DFT results

We ran r2SCAN on ZrVSi (P4/nmm) and found that its atomic volume is 16.3 Å^3/atom. Experiment gives it a volume of 16.41 Å³/atom (diffraction).
We ran r2SCAN on monoclinic ZrHfPbCaO6 (#8) and found that its atomic volume is 13.5 Å^3/atom.
We ran r2SCAN on Hf4InC2As (P-6m2) and found that its atomic volume is 16.7 Å^3/atom.
When hexagonal SnAgNi2 (#194) is calculated with PBEsol, the atomic volume is 14.9 Å^3/atom.
We ran PET-OMat-S (machine-learned potential) on trigonal TiNaKF6 (#149) (+1% (10-10) biaxial strain) and found that its atomic volume is 17.5 Å^3/atom.
We ran SevenNet-0+D3(BJ) (machine-learned potential) on orthorhombic SiHF3 (#36) and found that its atomic volume is 16.3 Å^3/atom.
We ran r2SCAN+rVV10 on monoclinic SnSi3 (#12) and found that its atomic volume is 23.2 Å^3/atom.
When rhombohedral Pb3Sn2Se2Te3 (#160) is calculated with r2SCAN+rVV10, the atomic volume is 31.0 Å^3/atom.
When tetragonal Pb2TaCGe2 (#119) is calculated with optB88-vdW, the atomic volume is 23.6 Å^3/atom.
When orthorhombic Pd4Si (#65) is calculated with r2SCAN+rVV10, the atomic volume is 15.0 Å^3/atom.
We ran PBEsol on W2Co3Al (Cmmm) and found that its atomic volume is 12.3 Å^3/atom.
When tetragonal AlHg2AgTe4 (#121) is calculated with r2SCAN, the atomic volume is 33.0 Å^3/atom.
When CoPtO2 delafossite (+1.2% (0001) biaxial strain) is calculated with PET-MAD-S 1.6 (machine-learned potential), the atomic volume is 10.4 Å^3/atom.
We ran PBEsol+D3 on BaSrAl4S4Se4 (C222) (at 6 GPa) and found that its atomic volume is 22.2 Å^3/atom.
When PbCdSnS3 (P3m1) (-1.5% biaxial strain in the (0001) plane) is calculated with SevenNet-0 (machine-learned potential), the atomic volume is 24.1 Å^3/atom.
When tetragonal Ca2RbCsAs2 (#99) is calculated with PBEsol, the atomic volume is 35.0 Å^3/atom.